At the DFT-PBEsol level, orthorhombic CsCuCdS2 [Cmme, #67] shows a m_e* of 0.36 mₑ.
According to G0W0+BSE, Cs2KZrOF5 [I4mm] has an E_B of the lowest-lying direct exciton of 3.543 eV, an E_opt (first bright exciton) of 6.758 eV and a refractive index at 589 nm including excitonic effects of 1.540.
At the MS2 level, Mg3HgSe4 [P-43m] (+0.8% biaxial strain in the (111) plane) shows a computed minimum direct band gap of 1.751 eV.
At the hybrid DFT (HSE06) level, tetragonal YLuV2O8 [I-4m2, #119] shows a computed minimum direct band gap of 4.589 eV.
According to HISS+SOC, tetragonal Ta2Zr2GeSi [P4mm, #99] has a computed E_gap of 0.00 eV.
At the HSE12s level, cubic BaMoO3 shows a computed E_gap of 0.00 eV.
According to PET-OMat-S (machine-learned potential), LaZn3Ge [I4mm] has a compression modulus of 71 GPa.
According to HSE12s, orthorhombic Al2Cu [Pmmm, #47] (remark: doubtful: it relaxed to a cell whose proportions differ from the given one's by over 8%) has a computed E_gap of 0.00 eV. Experiment gives Al2Cu (Al2Cu type, I4/mcm) a band gap of 0 eV (a metal, no gap).
According to PET-MAD-S 1.6 (machine-learned potential), Pb2Cd2S3Se [R-3m] (+2.4% shear strain between [1-100] and [0001]) (remark: without LO-TO splitting) has a highest Γ-point phonon frequency of 257 1/cm.
At the DFT-PBEsol level, cubic YTiInGa [F-43m, #216] (remark: not the ground state; without LO-TO splitting) shows a highest Γ-point phonon frequency of 181 1/cm.
At the TM level, cubic HfIrCo4 [F-43m, #216] shows a density of electronic states g(E) within roughly 0.2 eV on either side of the Fermi level of 1.118 states/eV per atom, a spin polarisation near the Fermi level of -59.12 % and a maximum spin magnetic moment on a single atom of 1.559 μ_B.
At the sX-LDA level, InS [P63/mmc] shows a computed minimum direct band gap of 1.134 eV. Experimentally, InS (orthorhombic, Pnnm) has a smallest direct gap of 2.58 eV (single crystal, 10 K, optical absorption).
According to DFT (r2SCAN), rutile SnO2 [P42/mnm, #136] (-0.75% biaxial strain in the (100) plane) has a mean atomic volume of 12.0 Å³ per atom. When unstrained SnO2 (P42/mnm) is measured, the volume is 11.92 Å³/atom (diffraction).
According to PET-MAD-S 1.6 (machine-learned potential), cubic KRhO2 [Fd-3m, #227] has a compression modulus of 148 GPa.
At the mTASK level, NaAlTe2 [C2] shows a computed E_gap of 4.01 eV.
At the hybrid DFT (HSE06) level, triclinic CsKSb2STe2Se [P1, #1] shows a mean separation ⟨d⟩ between cesium and its 5 closest neighbors of 3.669 Å.
At the DFT-PBEsol level, TaTiMo2Si4 [Pm] shows a compression modulus of 204 GPa.
According to DFT (LDA), cubic Ni3PdIn4 [Im-3m, #229] has a formation energy per atom of -0.24 eV/atom.
According to PET-OMat-S (machine-learned potential), cubic YRhPdIn [F-43m, #216] has a formation energy per atom of -0.75 eV/atom.
According to optB88-vdW, wakefieldite (YVO4) has a computed minimum direct band gap of 2.819 eV. Experiment gives it a band gap of 3.8 eV.
At the HISS+SOC level, hexagonal LuCuGa [P63/mmc, #194] shows a density of electronic states g(E) within roughly 0.2 eV on either side of the Fermi level of 0.328 states/eV per atom.
At the DFT (r2SCAN) level, CaPbC4N4S4 [C2] shows a wavenumber of the lowest-lying optical phonon at the Brillouin zone centre (negative if imaginary) of 43.03 1/cm.
According to LDA (VWN), rhombohedral MgLa2TiO6 [R-3, #148] has a computed E_gap of 3.19 eV.
According to HSE12, orthorhombic K4Be4AsP3 [Imm2, #44] has a computed minimum direct band gap of 1.910 eV, an orientationally averaged effective hole mass (harmonic average) of 0.398 mₑ, a G_H of 36.64 GPa, a Hill-averaged Young's modulus of 87.48 GPa, a VRH Poisson's ratio of 0.194 and a polycrystalline longitudinal sound velocity of 6.403 km/s.